Simulation summary

hcp elemental iron [P63/mmc], +3% uniaxial strain along [11-20], other dimensions held / PBEsol (remark: doubtful) / mean density of states in a window of roughly ±0.2 eV centred on EF: 1.291 states/eV per atom / average electron speed at the Fermi level: 3.491 10⁵ m/s
hexagonal CaZn2 [P6/mmm], -1% biaxial strain in the (0001) plane / PBE / mean density of states in a window of roughly ±0.2 eV centred on EF: 0.678 states/eV per atom / average electron speed at the Fermi level: 6.058 10⁵ m/s / mean biaxial stress (tension positive): -0.472 GPa
trigonal Mn2PBr [P3m1] / r2SCAN (remark: not the ground state) / mean density of states in a window of roughly ±0.2 eV centred on EF: 0.441 states/eV per atom / average electron speed at the Fermi level: 2.992 10⁵ m/s / spin polarization ratio near the Fermi energy: -38.18 % / largest on-site spin moment: 4.065 μB
monoclinic ordered Ta0.25Nb0.75N [C2/m], at 10 GPa / r2SCAN / mean density of states in a window of roughly ±0.2 eV centred on EF: 0.358 states/eV per atom
trigonal Nb3RuN4 [P3m1], +1.5% biaxial strain in the (0001) plane, other dimensions held / r2SCAN / mean density of states in a window of roughly ±0.2 eV centred on EF: 0.415 states/eV per atom
AlB2-type NbB2 [P6/mmm] / RPBE / mean density of states in a window of roughly ±0.2 eV centred on EF: 0.335 states/eV per atom / average electron speed at the Fermi level: 8.251 10⁵ m/s
AgCrSe2 [R3m], on the lattice of AgCrS2 / PBEsol / mean density of states in a window of roughly ±0.2 eV centred on EF: 0.186 states/eV per atom / average electron speed at the Fermi level: 2.555 10⁵ m/s / spin polarization ratio near the Fermi energy: 7.96 % / largest on-site spin moment: 2.736 μB; vs observed: unstrained AgCrSe2 (hexagonal delafossite-type, polar R3m): ordered moment 2.53 μB (for Cr, 1.5 K, neutron powder diffraction)
rhombohedral FeCo6 [R-3m], +0.75% biaxial strain in the (0001) plane / PBEsol / mean density of states in a window of roughly ±0.2 eV centred on EF: 1.110 states/eV per atom / spin polarization ratio near the Fermi energy: -63.31 % / largest on-site spin moment: 2.354 μB / E(ε) − E(0): 1.639 meV per atom / mean biaxial stress (tension positive): 3.313 GPa
MoReS4, sheet, +3% biaxial strain in its plane / PBEsol / mean density of states in a window of roughly ±0.2 eV centred on EF: 0.690 states/eV per atom / E(ε) − E(0): 19.18 meV per atom / mean in-plane 2D stress (positive = tensile): 3.260 N/m
hexagonal VNbSe4 [P-6m2], +1.6% biaxial strain in the (0001) plane / r2SCAN / mean density of states in a window of roughly ±0.2 eV centred on EF: 0.491 states/eV per atom / spin polarization ratio near the Fermi energy: 11.54 % / largest on-site spin moment: 1.126 μB
rhombohedral Sc4IrCuAl2 [R-3m], -0.5% biaxial strain in the (0001) plane / PBEsol / mean density of states in a window of roughly ±0.2 eV centred on EF: 0.608 states/eV per atom
beta-lanthanum metal / PBE (remark: doubtful) / mean density of states in a window of roughly ±0.2 eV centred on EF: 1.944 states/eV per atom
elemental gallium-II [I-43d], +0.5% biaxial strain in the (111) plane / PBE / mean density of states in a window of roughly ±0.2 eV centred on EF: 0.422 states/eV per atom / E(ε) − E(0): -0.165 meV per atom / mean biaxial stress (tension positive): -0.155 GPa
tetragonal Ca2TiNbO6 [P4/mmm] / PW91 (remark: doubtful: the k-mesh, or the interpolation on it, may be too coarse) / mean density of states in a window of roughly ±0.2 eV centred on EF: 0.191 states/eV per atom
hcp yttrium, -0.75% uniaxial strain along [11-20] / r2SCAN+rVV10 / mean density of states in a window of roughly ±0.2 eV centred on EF: 1.859 states/eV per atom / average electron speed at the Fermi level: 2.795 10⁵ m/s / E(ε) − E(0): 0.417 meV per atom / uniaxial stress (tension positive): -0.509 GPa
B2 NiAl [Pm-3m] / PBE / mean density of states in a window of roughly ±0.2 eV centred on EF: 0.418 states/eV per atom / average electron speed at the Fermi level: 7.291 10⁵ m/s
tetragonal Au3In3N2Sb2 [P4mm] / PBEsol / mean density of states in a window of roughly ±0.2 eV centred on EF: 0.414 states/eV per atom
CaSi2 [I41/amd], on the lattice of LaSi2 / vdW-DF-cx / mean density of states in a window of roughly ±0.2 eV centred on EF: 0.295 states/eV per atom
Al [Fm-3m], -1% uniaxial strain along [111] / revPBE / mean density of states in a window of roughly ±0.2 eV centred on EF: 0.383 states/eV per atom / average electron speed at the Fermi level: 14.99 10⁵ m/s
B20 NiSi [P213] / PBEsol / mean density of states in a window of roughly ±0.2 eV centred on EF: 0.349 states/eV per atom
trigonal TaWS3Se [P3m1] / PBE+D3(BJ) / mean density of states in a window of roughly ±0.2 eV centred on EF: 0.408 states/eV per atom / Drude plasma energy ħω_p averaged over directions: 2.311 eV / in-plane Drude plasma frequency: 2.708 eV / unscreened plasma frequency along c: 1.162 eV / bulk resistivity × MFP, directional mean: 28.71 10⁻¹⁶ Ω m² / basal-plane ρλ: 20.57 10⁻¹⁶ Ω m²
TiBiFe2O6 [R3] / LAK / mean density of states in a window of roughly ±0.2 eV centred on EF: 0.709 states/eV per atom / largest on-site spin moment: 3.852 μB
ZrTiNb2N4 [R3m], -2% biaxial strain in the (0001) plane / r2SCAN / mean density of states in a window of roughly ±0.2 eV centred on EF: 0.421 states/eV per atom / mean biaxial stress (tension positive): -9.155 GPa
hexagonal zinc telluride [P63/mmc] / PBE / mean density of states in a window of roughly ±0.2 eV centred on EF: 0.288 states/eV per atom / average electron speed at the Fermi level: 5.018 10⁵ m/s
TaVS5 [I4mm] / TPSS / mean density of states in a window of roughly ±0.2 eV centred on EF: 0.557 states/eV per atom
N2OI [R-3m] / rev-vdW-DF2 / mean density of states in a window of roughly ±0.2 eV centred on EF: 0.473 states/eV per atom
ZrWTe8 [P422], +0.8% uniaxial strain along [110] / LDA / mean density of states in a window of roughly ±0.2 eV centred on EF: 0.277 states/eV per atom
InNbCSn [P3m1], at 0.5 GPa / r2SCAN+rVV10 / mean density of states in a window of roughly ±0.2 eV centred on EF: 0.428 states/eV per atom / average electron speed at the Fermi level: 3.797 10⁵ m/s
trigonal NbReS3Te [P3m1] / PBE+D3(BJ) / mean density of states in a window of roughly ±0.2 eV centred on EF: 0.605 states/eV per atom
orthorhombic Fe2PtPd3Ni2 [Amm2], +3.6% uniaxial strain along [010], other dimensions held / PBEsol / mean density of states in a window of roughly ±0.2 eV centred on EF: 0.843 states/eV per atom / spin polarization ratio near the Fermi energy: -61.25 % / largest on-site spin moment: 3.163 μB / E(ε) − E(0): 14.06 meV per atom / uniaxial stress (tension positive): 9.503 GPa
L12 Ni3Fe, +1% uniaxial strain along [001] / r2SCAN+rVV10 / mean density of states in a window of roughly ±0.2 eV centred on EF: 0.575 states/eV per atom / average electron speed at the Fermi level: 3.859 10⁵ m/s / spin polarization ratio near the Fermi energy: -57.89 % / largest on-site spin moment: 3.108 μB; vs observed: unstrained Ni3Fe (Cu3Au type (L1_2), Pm-3m): ordered moment 2.97 μB (for Fe, 298 K, neutron diffraction and magnetization)
hexagonal TaNb2N3 [P-6m2], +2.25% biaxial strain in the (0001) plane / LAK / mean density of states in a window of roughly ±0.2 eV centred on EF: 0.048 states/eV per atom